DFT results

At the SevenNet-l3i5 (machine-learned potential) level, CSi2O6 (C2) shows a bulk modulus of 72 GPa.

According to SCAN, Au$_{3}$Cd (Pm$\bar{3}$m) (at a pressure of 12 GPa) has an electronic DOS in a window of about ±0.2 eV centered on the Fermi energy of 0.289 states/eV per atom.

According to PET-OMAD-S (machine-learned potential), GeInPd$_{2}$ (Pmn2$_{1}$) has a lowest zone-center optical phonon frequency (negative if imaginary) of 68.63 cm-1.

According to GGA-PBE, HfO$_{4}$Sn (Cmmm) has a calculated minimum direct energy gap of 2.407 eV.

According to GGA-PBEsol, SiO2 (Cc) (remark: doubtful) has a direction-averaged hole mass m$_{h}$ (harmonic mean) of 2.503 m_0.

At the HSE06@PBE level, BaHf$_{2}$O$_{6}$Sr (P4/mmm) shows a calculated electronic band gap of 5.4 eV.

According to GGA-PBEsol, LuNaS$_{2}$ (R$\bar{3}$m) (+4.5% [1$\bar{1}$00] uniaxial strain) has an elastic strain energy of 12.98 meV per atom and an applied uniaxial stress (σ > 0 for tension) of 4.428 GPa.

At the optB86b-vdW level, Ag3As (Pmm2) (-1% biaxial strain in the (001) plane) shows a mean atomic volume of 18 Å3/atom.

According to PET-OMat-S (machine-learned potential), Li2Pt (P63/mmc) has a single-crystal elastic constant C11 of 102.6 GPa, a single-crystal elastic constant C12 of 51.56 GPa, a single-crystal elastic constant C13 of 14.63 GPa, a single-crystal elastic constant C33 of 122.7 GPa and a single-crystal elastic constant C44 of -0.61 GPa.

According to HSE06@PBE, scheelite-type AgO$_{4}$Re ((100) plane strained biaxially by +2.4%) has a calculated electronic band gap of 3.8 eV.

At the GGA-PBE level, LiAg3O2 (R-3m) shows a bulk modulus of 66 GPa.

At the r²SCAN level, CdS (P3m1) ((0001) plane strained biaxially by -1.5%) shows a strain perpendicular to the (0001) plane of 1.393 %.

At the GGA-PBEsol level, CuVSSe (Pmm2) (-1% biaxial strain in the (001) plane) shows an electronic DOS in a window of about ±0.2 eV centered on the Fermi energy of 0.423 states/eV per atom, a Fermi-surface average of v$_{F}$ of 2.513 10⁵ m/s, a spin polarization around the Fermi energy of 99.70 %, a maximum atom-resolved spin moment of 1.810 Bohr magnetons, an elastic strain energy of 0.925 meV per atom and an average in-plane stress (σ$_{xx}$ + σ$_{yy}$)/2 (tensile > 0) of -0.704 GPa.

According to PET-OMAD-S (machine-learned potential), Heusler AgAuZn$_{2}$ has a bulk modulus of 119 GPa.

At the GGA-PBE level, Ge$_{2}$O$_{6}$SiZr (P4/mmm) shows a density of 4.988 g/cm³, a mean distance to the closest neighbouring atom of 2.011 Å, a length of lattice vector a of 3.991 Å, a length of lattice vector c of 7.536 Å and a mean bond length between the Si site and its 6 nearest neighbours of 1.882 Å.

According to GGA-PBEsol, Fe$_{2}$NiPd (P3m1) has a mean atomic volume of 12 Å3/atom.

At the r2SCAN+rVV10 level, PbBi2SnO6 (P4/mmm) (at 1.5 GPa) shows an electronic DOS in a window of about ±0.2 eV centered on the Fermi energy of 0.140 states/eV per atom.

According to MACE-MPA-0+D3(BJ) (machine-learned potential), Al$_{2}$CdO$_{6}$Sn (P$\bar{3}$m1) (remark: without LO-TO splitting) has a highest-frequency Γ mode without LO–TO splitting of 803 cm-1.

At the SevenNet-0 (machine-learned potential) level, AlC$_{2}$GaHf$_{4}$ (P$\bar{6}$m2) shows a lowest zone-center optical phonon frequency (negative if imaginary) of 36.80 cm-1.

According to r²SCAN, AgLi$_{2}$P (P6$_{3}$/mmc) (at a pressure of 1.5 GPa) has a volumetric strain of -2.432 %.

Measurements on OSr (Fm-3m) at ambient pressure find a highest zone-centre phonon of 227 cm⁻¹ (infrared dielectric response). At the SCAN level, rock-salt OSr (at a pressure of 5 GPa) (remark: without LO-TO splitting) shows a highest-frequency Γ mode without LO–TO splitting of 249 cm-1.

At the GGA-PBE level, GaIn$_{7}$NSb$_{7}$ (Cm) (remark: doubtful: it includes the strain energy of another functional's geometry) shows a ΔH$_{f}$ of 0.0 eV atom⁻¹.

According to PET-OMAD-S (machine-learned potential), Ag$_{3}$Au$_{2}$In$_{2}$Pd$_{3}$ (Pm) (ordered Pm structure with 67% unlike-atom pairs) has a mean atomic volume of 17 Å3/atom.

According to GLLB-SC, Ba2ZrTiO6 (P4/mmm) (remark: doubtful) has a direction-averaged hole mass m$_{h}$ (harmonic mean) of 1.752 m_0.

At the PET-OMAD-S (machine-learned potential) level, MgO$_{2}$Zn (Cmmm) ((001) plane strained biaxially by +0.8%) shows a mean atomic volume of 12 Å3/atom.

According to GGA-PBE, AlLa$_{2}$O$_{6}$Ru (I4/m) (uniaxial ε_[001] = +2.4%, ε$_{⊥}$ = 0) has a net spin moment of 0.1 μB per atom.

According to vdW-DF-C09, ZrWC2 (R-3m) has an electronic DOS in a window of about ±0.2 eV centered on the Fermi energy of 0.283 states/eV per atom and a Fermi-surface average of v$_{F}$ of 6.016 10⁵ m/s.

At the r²SCAN level, O$_{6}$Pb$_{2}$TaZr (P4/mmm) (in the Ba$_{2}$ZrTaO$_{6}$ lattice) shows a mean distance to the closest neighbouring atom of 2.215 Å and a mean bond length between the Pb site and its 12 nearest neighbours of 2.936 Å.

In the lab, Mn3GaN (cubic, Pm-3m) shows an ordered moment of 2.34 μB (for Mn, 4.2 K). At the optB86b-vdW level, Mn3GaN (P4/mmm) (remark: not the ground state; doubtful: the cells may be in different spin or electronic states, so their differences needn't come from the stated change) shows an electronic DOS in a window of about ±0.4 eV centered on the Fermi energy of 0.956 states/eV per atom and a maximum atom-resolved spin moment of 1.652 Bohr magnetons.

At the GGA-PBEsol level, F$_{6}$NaTlZn$_{2}$ (Pmm2) (at a pressure of 5 GPa) shows a length of lattice vector a of 3.983 Å, a cell length b of 7.958 Å, a length of lattice vector c of 3.992 Å, a density of 6.194 g/cm³, a mean distance to the closest neighbouring atom of 2.117 Å and a shortest Tl–X distance (X in the first shell) of 2.811 Å.

At the SevenNet-0 (machine-learned potential) level, CoNiPt$_{2}$Si$_{2}$ (R3m) (at a pressure of 5 GPa) (remark: doubtful: it relaxed to a cell whose proportions differ from the given one's by over 8%) shows a mean atomic volume of 14 Å3/atom.

According to r2SCAN+SOC, LuTe (F$\bar{4}$3m) has an electronic DOS in a window of about ±0.2 eV centered on the Fermi energy of 0.534 states/eV per atom and a Fermi-surface average of v$_{F}$ of 5.573 10⁵ m/s.